formula, space group, theory, result, observed
rhombohedral Bi2Te3, R-3m, HSE, calculated energy band gap 0.9 eV, band gap = 0.15 eV (300 K)
Tm2CoIn8, P4/mmm, r²SCAN, E_f -0.4 eV/atom, -
DyCsS2, P6_3/mmc, r²SCAN, modulus of rigidity (G) 27 GPa; E 69 GPa, -
Nb2Ba3O8, R-3, r²SCAN, average volume per atom 17 Å3/atom, Nb2Ba3O8 (R-3m): volume = 17.29 Å³/atom (diffraction)
zinc-blende beryllium sulfide, -, TASK, calculated difference between the minimum direct gap and the fundamental gap with the TASK functional 2.70 eV, -
Na2ZnSnO4, Pc, r²SCAN, magnetic moment 0.0 μB/atom, -
AuY2Ge, Amm2, r²SCAN with spin-orbit coupling, average band spin splitting at the Fermi energy calculated with r2SCAN 142 meV, -
CrB-type GaSc, -, r²SCAN, E_f -0.7 eV/atom, -